Computed values

GeSi7 [Pmm2] (at 2 gigapascals) was studied in Tersoff (force field), where its lowest optical phonon at the zone centre (negative if imaginary) equals 136.4 cm⁻¹.

MoWN2 [P3m1] was studied in r2SCAN meta-GGA, where its volume equals 10.0 Å³/atom.

Pb2SnGeF8 [P4mm] was studied in vdW-DF, where its electron effective mass equals 0.77 m_e.

Within MACE-MPA-0 (machine-learned potential), CsYHf2O6 [P4/mmm] is found to have a bulk modulus of 165 GPa.

Within r2SCAN+rVV10, WReTe4 [P-6m2] (at 6 gigapascals) is found to have a volume of 23.3 Å³/atom.

Within rSCAN, FeCl2 [C2/m] (remark: not the ground state) is found to have a magnetic moment of 0.00 μB/atom. Measurements on FeCl2 (R-3m) find a saturation moment per atom of 1.467 μB (single crystal, in a saturating field, 4.2 K, saturation magnetisation above the metamagnetic transition).

Within DFT-LDA, GeCO4 [P4/nbm] is found to have a density of states within about 0.4 eV of the Fermi level of 0.152 states/eV per atom.

Within DFT (PBE), a two-dimensional crystal of TaSe2 is found to have a mean distance to the nearest neighbour of 2.612 Å, a height between the outermost atoms of 3.306 Å, a lattice constant a of 3.503 Å and a mean distance from the Ta site to its 6 nearest neighbours of 2.612 Å.

Within r2SCAN meta-GGA, Sc2InN3 [I4/mmm] (remark: doubtful: it includes the strain energy of another functional's geometry) is found to have a formation energy of -1.43 eV/atom.

Within DFT (PBE), cubic BaTiO3 is found to have a volume of 13.0 Å³/atom. Experimentally, BaTiO3 (Pm-3m) has a volume of 13.14 Å³/atom (298 K, diffraction).

Within DFT (PBE), HfTiMo2S8 [C2/m] is found to have a computed band gap of 0.00 eV.

Ga4Al2PAs5 [Cm] ((100) in-plane biaxial strain of +1.5%) was studied in DFT (PBEsol), where its computed smallest direct gap equals 0.695 eV.

Within DFT (PBE), Cd2SeTe [R3m] ((0001) in-plane biaxial strain of +1%) is found to have a lowest optical phonon at the zone centre (negative if imaginary) of 31.79 cm⁻¹.

La3ScO6 [Cm] was studied in DFT-LDA, where its electron effective mass equals 2.38 m_e.

Within rev-vdW-DF2, NbTiN2 [P4/mmm] ((100) in-plane biaxial strain of +2%) is found to have a volume of 10.5 Å³/atom.

CoNiCuAl3 [Cmcm] was studied in DFT (PBEsol), where its volume equals 12.2 Å³/atom.

Ga8Se5S3 [P3m1] was studied in DFT-LDA (remark: doubtful: it includes the strain energy of another functional's geometry), where its formation energy equals -0.63 eV/atom.

Within DFT (PBEsol), Si [C2/m] ((001) in-plane biaxial strain of +1.6%) is found to have a volume of 21.3 Å³/atom. Experiment gives unstrained Si (Fd-3m) a volume of 20.02 Å³/atom (diffraction).

fcc Sb [Fm-3m] was studied in r2SCAN meta-GGA, where its density of states within about 0.2 eV of the Fermi level equals 0.681 states/eV per atom and its mean Fermi velocity equals 14.18 10⁵ m/s.

Sr2Ti2Ir4Ga [C2/m] was studied in optB88-vdW, where its density of states within about 0.2 eV of the Fermi level equals 0.622 states/eV per atom.

Within PBEsol+D3(BJ), Te3O4 [Pmmm] (remark: doubtful: the gap is so narrow that the bands may be crossed or inverted) is found to have a computed smallest direct gap of 0.296 eV.

Within r2SCAN meta-GGA, Ge3SiO8 [Cmmm] ((001) in-plane biaxial strain of +1.5%) is found to have a computed smallest direct gap of 2.940 eV.

Within r2SCAN meta-GGA, IrCoCu2Al4 [Cmm2] (remark: doubtful: it includes the strain energy of another functional's geometry) is found to have a formation energy of -0.53 eV/atom.

NiNb2O6 [P-1] was studied in HSE06 hybrid DFT, where its computed band gap equals 3.72 eV. When NiNb2O6 (columbite-type orthorhombic, Pbcn) is measured, the band gap is 2.2 eV.